[r²SCAN] ZrCoNiZn (F-43m), -0.5% uniaxial strain along [111]: mean atomic volume = 13.6 Å^3/atom
[LDA] YGaAlAs₃ (C222₁, #20): mean atomic volume = 25.3 Å^3/atom
[HSE] Y₂Ir₂Cu (Immm, #71): mean atomic volume = 19.5 Å^3/atom
[r²SCAN] GaNbO₄ (I-4m2, #119): mean atomic volume = 12.2 Å^3/atom [experiment: GaNbO4 (C2): volume = 12.59 Å³/atom (diffraction)]
[r²SCAN] Ra₂Be₄AsP₃ (Amm2, #38): mean atomic volume = 19.4 Å^3/atom
[r²SCAN] ordered HgS₀.₇₅Te₀.₂₅ (R3m, #160): mean atomic volume = 28.3 Å^3/atom
[LDA] SnSi₄C (Imm2, #44), at 12 GPa: mean atomic volume = 16.4 Å^3/atom
[LDA] Te (P3₁21, #152), at 1 GPa: mean atomic volume = 30.4 Å^3/atom [experiment: Te (P3121) at ambient pressure: volume = 33.99 Å³/atom (diffraction)]
[PET-OMat-S (machine-learned potential)] B₄P₂BiSb (P-4m2, #115): mean atomic volume = 15.3 Å^3/atom
[PET-OMat-S (machine-learned potential)] Pb₇SnS₈ (Fm-3m, #225): mean atomic volume = 26.8 Å^3/atom
[r²SCAN-L] zinc-blende BeSe (F-43m), +1.5% biaxial strain in the (001) plane: mean atomic volume = 17.5 Å^3/atom
[r²SCAN+D3(BJ)] cotunnite-type ZrO2 (Pnma): mean atomic volume = 10.0 Å^3/atom [experiment: ZrO2 (P21/c): volume = 11.72 Å³/atom (diffraction)]
[HSE] TiPd₂In (Fm-3m, #225): mean atomic volume = 16.4 Å^3/atom
[r²SCAN] Sc3HfZr2Ir6 (C2/m): mean atomic volume = 17.1 Å^3/atom
[OFR2] AgTi2As3 (P-4m2): mean atomic volume = 17.0 Å^3/atom
[PET-OMAD-S (machine-learned potential)] Ti₃Mo₂ (I4/mmm, #139): mean atomic volume = 15.6 Å^3/atom
[BLYP] BaZrAg (P4/nmm) (remark: doubtful: it relaxed to a cell whose proportions differ from the given one's by over 8%): mean atomic volume = 33.1 Å^3/atom
[HSE] Ba₃Au₂Hg₂As₄ (P-3m1, #164): mean atomic volume = 27.6 Å^3/atom
[vdW-DF3-opt2] Co2HfGa (P4/mmm): mean atomic volume = 13.4 Å^3/atom
[rev-vdW-DF2] HfSnS₄ (P3m1, #156), -1.5% biaxial strain in the (0001) plane: mean atomic volume = 22.4 Å^3/atom
[SG4] Bi2GeS (I-42d) (remark: doubtful: it relaxed to a cell whose proportions differ from the given one's by over 8%): mean atomic volume = 32.0 Å^3/atom
[MACE-MPA-0 (machine-learned potential)] WCu5 (R32): mean atomic volume = 12.6 Å^3/atom
[PET-OMat-S (machine-learned potential)] Mo₃RhAl₄ (Cmmm, #65): mean atomic volume = 15.0 Å^3/atom
[r²SCAN+D3(BJ)] KNaLiVSe₄ (I-4, #82): mean atomic volume = 26.5 Å^3/atom